Calculated properties

HSE12s run on monoclinic Ti3RhCo5Ir3 (space group P2/m, No. 10) finished: calculated energy gap = 0.00 eV
r2SCAN+SOC run on trigonal Sc3AsS2 (space group P-3m1, No. 164), (10-10) face, 9.6 Å film finished: average DOS within approximately ±0.2 eV of the Fermi level = 0.499 states/eV per atom
mBJ run on zinc blende beryllium selenide, I substitutional on Se (I(Se)), 6.25% I finished: calculated width of the largest electronic gap close to EF = 3.145 eV, calculated occupied-unoccupied gap = 0.000 eV [experiment: undoped BeSe (F-43m): band gap = 4.0 eV]
LDA run on NaAuO2 (space group Cmcm), (100) surface, 9.0 Å film (remark: doubtful: it includes the strain energy of another functional's geometry) finished: specific surface energy = 0.29 J/m²
HSE06 run on hexagonal CsLuTe2 (space group P63/mmc, No. 194), (11-20) face, 11.0 Å film finished: conduction band minimum below the vacuum level = 2.19 eV
PBEsol run on PbFe2SnO6 (space group Pmn21) (remark: not the ground state) finished: a-axis lattice constant = 7.592 Å, unit-cell parameter b = 5.523 Å, lattice parameter c = 5.315 Å, crystal density = 7.951 g/cm³, mean nearest-neighbour distance = 1.993 Å, shortest interatomic distance = 1.896 Å
PBEsol run on monoclinic TiTa5 (space group P21/m, No. 11), Hf substitutional on Ti (Hf(Ti)), 1 in 4 finished: substitutional energy = 0.22 eV
HSE06 run on tetragonal Sc2Pd2Sn (space group P4/mbm, No. 127), (100) face, 7.5 Å film finished: calculated energy gap = 0.00 eV
r2SCAN+rVV10 run on tetragonal MoNi9Ga2 (space group P4/mmm, No. 123), neutral vacancy on the Ni sublattice (V(Ni)) (site 1 of 4), 48-atom cell, from the pure elements finished: formation enthalpy = 1.89 eV
r2SCAN run on D03 Cu3Al, Au substitutional on Al (Au(Al)), 1 in 8 finished: average DOS within approximately ±0.4 eV of the Fermi level = 0.259 states/eV per atom
r2SCAN+D3(BJ)-ATM run on trigonal Sc2Zn2O5 (space group P-3m1, No. 164) finished: E_form = -2.72 eV/atom
LDA run on orthorhombic Y5InGa2 (space group Fmmm, No. 69), Hg substitutional on In (Hg(In)), 1 in 4 finished: average DOS within approximately ±0.4 eV of the Fermi level = 1.082 states/eV per atom
PBEsol run on Ag2GeS3 (space group Cc), (010) surface, 18.1 Å film finished: calculated energy gap = 0.73 eV [experiment: bulk Ag2GeS3 (Cmc21): band gap = 1.98 eV (optical absorption edge)]
MS0 run on ScPtAgIn, slab model of the (110) surface, about 12 Å thick (remark: doubtful) finished: average DOS within approximately ±0.2 eV of the Fermi level = 0.444 states/eV per atom
r2SCAN run on trigonal Zr2TaNbN4 (space group P3m1, No. 156), neutral interstitial B (B(i)), 32-atom cell, from the pure elements finished: formation enthalpy = 4.16 eV
PBEsol run on tetragonal Ti4CoBi2 (space group I4/mcm, No. 140), (101) face, 4.4 Å film finished: average DOS within approximately ±0.2 eV of the Fermi level = 1.284 states/eV per atom
r2SCAN run on Nb2Sn (space group I4/mmm), (001) surface, 13.6 Å film finished: work function φ = 3.60 eV
optB86b-vdW run on rhombohedral RbTlI2 (space group R3m, No. 160), Hg substitutional on Tl (Hg(Tl)), 1 in 7 finished: net spin magnetisation per cell = 0.999 μB, largest atomic spin magnetic moment = 0.307 μB
r2SCAN run on ScO2 (space group C2/m), (010) surface, 6.7 Å film finished: conduction band minimum below the vacuum level = 1.60 eV
PBEsol run on TiRu2RhAl2 (space group P4mm) finished: average DOS within approximately ±0.4 eV of the Fermi level = 0.404 states/eV per atom
mBJ run on CaV2O6 (space group C2/m), Cr substituting for V, 25% Cr finished: calculated occupied-unoccupied gap = 2.497 eV
r2SCAN+D3(BJ) run on monoclinic TaPtTe5 (space group P21/m, No. 11), neutral vacancy on the Ta sublattice (V(Ta)), 28-atom cell, from the pure elements finished: formation enthalpy = 3.33 eV
B1WC run on MgZnGa4O8 (space group R3m), neutral O vacancy (next to 3 Ga and 1 Mg), 28-atom cell finished: calculated width of the largest electronic gap close to EF = 2.711 eV, calculated occupied-unoccupied gap = 2.711 eV [experiment: undoped Zn0.5Mg0.5Ga2O4 (alloy, spinel, Fd-3m): band gap = 4.75 eV (single crystal)]
PBEsol run on triclinic Ga7BAs4Sb4 (space group P1, No. 1) finished: calculated occupied-unoccupied gap = 0.000 eV
HSE06 run on CaMgYZn (space group F-43m) finished: average DOS within approximately ±0.2 eV of the Fermi level = 0.524 states/eV per atom, avg. Fermi velocity vF = 6.142 10⁵ m/s
r2SCAN run on tetragonal CuZn8 (space group I4/mmm, No. 139) finished: average DOS within approximately ±0.4 eV of the Fermi level = 0.294 states/eV per atom
r2SCAN+SOC run on Ag5Cu4 (space group Fmm2), (010) surface, 5.9 Å film finished: work function φ = 4.32 eV
PBEsol run on cubic BaZn3P3 (space group Pm-3n, No. 223), Mg substitutional on Zn (Mg(Zn)), 1 in 12 finished: average DOS within approximately ±0.4 eV of the Fermi level = 0.192 states/eV per atom
r2SCAN run on Mo2Zn9Al3 (space group P-3m1), neutral Al-on-Mo antisite, 42-atom cell, from the pure elements finished: formation enthalpy = 2.12 eV
HSE06 run on rhombohedral CdInPS (space group R3m, No. 160), (11-20) face, 8.3 Å film finished: calculated energy gap = 2.35 eV
HISS run on monoclinic AgP3O8 (space group C2/m, No. 12), (110) face, 4.1 Å film (remark: doubtful: it includes the strain energy of another functional's geometry) finished: specific surface energy = 0.34 J/m²
HSE06 run on hexagonal dilithium peroxide (space group P63/mmc, No. 194) finished: calculated width of the largest electronic gap close to EF = 4.441 eV, calculated occupied-unoccupied gap = 4.441 eV [experiment: optical gap = 3.0 eV (powder, 295 K, UV/Vis diffuse reflectance)]